Computed values

Compound; Space group; System; Functional; Remark; Calculated minimum direct energy gap [eV]; expt.
monoclinic InGa₂Al₃P₆; Pm, #6; -; DFT-LDA; -; 1.394; -
trigonal Zn₂SSe; P3m1, #156; under biaxial strain of +2.25% in the (0001) plane, other dimensions fixed; HSE06@PBE; -; 2.423; -
rhombohedral GaAl₃O₆; R3, #146; -; hybrid DFT (HSE06); -; 6.790; GaAl3O6 (alloy, R-3c): band gap 7.88 eV (film, XPS energy-loss onset)
orthorhombic BaPb₂Zr₃O₉; Amm2, #38; +2% [100] uniaxial strain; HSE06@PBE; -; 4.417; -
ZrSnO4; P-3m1; -; DFT (PBE); -; 2.318; -
monoclinic CuSbBr₄; P2/m, #10; -; vdW-DF2; -; 0.690; -
wurtzite MgTe; -; -; hybrid DFT (HSE06); -; 3.290; band gap 3.49 eV (β, wurtzite, direct)
rhombohedral Zn₃InAlO₆; R3m, #160; +2% axial strain along [0001] at fixed cross-section; DFT (PBE); -; 1.452; -
orthorhombic Pb₂ScTaO₆; Pmm2, #25; -; hybrid DFT (HSE06); -; 3.744; -
tetragonal TlAl₂CP; P4mm, #99; -; rev-vdW-DF2; doubtful: the gap is so narrow that the bands may be crossed or inverted; 0.821; -
monoclinic GaAl₅P₆; Cm, #8; -2.4% axial strain along [010] at fixed cross-section; HSE06@PBE; -; 2.332; -
Al2NP; P3m1; -; hybrid DFT (HSE06); -; 0.190; -
rhombohedral CaCN₂; R-3m, #166; +1% equibiaxial strain in (0001); GW (G0W0 from PBE); -; 6.074; -
PbZrO3; Pm-3m; at 5 GPa; HSE06@PBE; -; 3.485; -
hexagonal La₂O₂S; P-3m1, #164; +2.4% [0001] uniaxial strain; HSE06@PBE; -; 4.677; -
monoclinic Ga₂B₂N₃P; Cm, #8; cell parameters taken from Al₂B₂N₃P; DFT (PBE); -; 1.307; -